Formula & Symmetry & System & Method & Remark & E$_{f}$ [eV per atom] & observed \\
\hline
NbRuCoPt & Pmmm & - & OFR2 & doubtful: it includes the strain energy of another functional's geometry & -0.38 & - \\
tetragonal MnRhZn$_{2}$ & P4/mmm & - & DFT-LDA & doubtful: it includes the strain energy of another functional's geometry & -0.08 & - \\
Mn2Fe4SiGe & P4/mmm & 1 + 1 superlattice & WC & - & -0.21 & - \\
Hf2AgN & P63/mmc & - & HSE06 hybrid DFT & - & -0.87 & - \\
monoclinic Ti$_{2}$W$_{2}$S$_{5}$Se$_{3}$ & Cm & - & DFT-LDA & doubtful: it includes the strain energy of another functional's geometry & -1.04 & - \\
cubic aluminum orthoniobate (AlNbO$_{4}$) & Fd-3m & - & r2SCAN meta-GGA & - & -2.94 & - \\
monoclinic SrY$_{2}$Se$_{4}$ & P2/m & - & vdW-DF3-opt2 & doubtful: it includes the strain energy of another functional's geometry & -1.99 & - \\
orthorhombic NbIrCo$_{2}$ & Ama2 & - & BEEF-vdW & doubtful & -0.29 & - \\
SrCaAg2As2 & P-3m1 & - & PET-OMAD-S (machine-learned potential) & - & -0.78 & - \\
monoclinic La$_{2}$Ir$_{2}$AlGa$_{2}$ & Cm & - & DFT (PBEsol) & - & -0.73 & - \\
rhombohedral RbScSe$_{2}$ & R3m & - & DFT (PBEsol) & - & -1.60 & - \\
antiperovskite Ba$_{3}$SnO & Pm-3m & - & BLYP+D3 & doubtful: it includes the strain energy of another functional's geometry & -1.70 & - \\
monoclinic Y$_{2}$TaNbO$_{8}$ & P2/c & 2/2 superlattice & DFT-LDA & doubtful: it includes the strain energy of another functional's geometry & -3.70 & - \\
hexagonal MnCrB$_{4}$ & P6/mmm & 2/2 superlattice & HSE06 hybrid DFT & doubtful: it includes the strain energy of another functional's geometry & -0.14 & - \\
tetragonal SrLiCuO$_{2}$ & P-4m2 & 2/2 superlattice & rSCAN & doubtful: it includes the strain energy of another functional's geometry & -1.89 & - \\
tetragonal SrRhO & P4$_{2}$/mmc & - & LAK & doubtful: it includes the strain energy of another functional's geometry & -1.45 & - \\
tetragonal LaWN$_{2}$ & P4/mmm & - & DFT-LDA & doubtful: it includes the strain energy of another functional's geometry & -1.35 & - \\
cubic PdGa & Pm-3m & - & r2SCAN meta-GGA & - & -0.57 & PdGa (P213): formation enthalpy = -143 kJ/mol, or -0.742 eV per atom (give or take 0.024, by high-temperature direct synthesis calorimetry) \\
hexagonal Ti$_{4}$GeBCP & P-6m2 & 2/2 superlattice & r2SCAN meta-GGA & - & -0.89 & - \\
tetragonal Fe$_{2}$PtNi$_{3}$ & P4/mmm & - & OFR2 & doubtful: it includes the strain energy of another functional's geometry & -0.04 & - \\
L12 TiRh$_{3}$ & - & - & DFT (PBEsol) & - & -0.65 & - \\
rhombohedral Ti$_{2}$Co$_{3}$Ir$_{3}$ & R-3m & 2/2 superlattice & DFT (PBEsol) & - & -0.46 & - \\
tetragonal Y$_{6}$Ru$_{4}$ZnCd & P4/mmm & 1/1 superlattice & WC & doubtful: it includes the strain energy of another functional's geometry & -0.36 & - \\
MoRh2Al3 & P4/mmm & - & SevenNet-l3i5 (machine-learned potential) & doubtful: it relaxed to a cell whose proportions differ from the given one's by over 8% & -0.77 & - \\
rhombohedral Ti$_{2}$Ru$_{3}$Sb$_{2}$ & R3m & - & BLYP & doubtful: it includes the strain energy of another functional's geometry & -0.37 & - \\
cubic Hf$_{2}$MnIr & Fm-3m & - & DFT (PBEsol) & - & -0.66 & - \\
orthorhombic NiRuAl$_{3}$ & Cmmm & 1/1 superlattice & DFT-LDA & doubtful: it includes the strain energy of another functional's geometry & -0.58 & - \\
post-perovskite magnesium metagermanate & Cmcm & - & MS0 & - & -2.18 & MgGeO3 (phase not stated): formation enthalpy = -1208.3 kJ/mol (298 K) \\
2H-silver aluminium oxide & - & - & HSE06 hybrid DFT & - & -2.07 & - \\
monoclinic MnPtSe$_{2}$S$_{2}$ & P2$_{1}$/m & 2/2 superlattice & r²SCAN+rVV10 & - & -0.59 & - \\
tetragonal MoCoNi$_{2}$ & P4/mmm & - & DFT (PBEsol) & - & 0.01 & - \\
rhombohedral Zr$_{4}$CuZnGa$_{2}$ & R-3m & - & SevenNet-0 (machine-learned potential) & - & -0.40 & - \\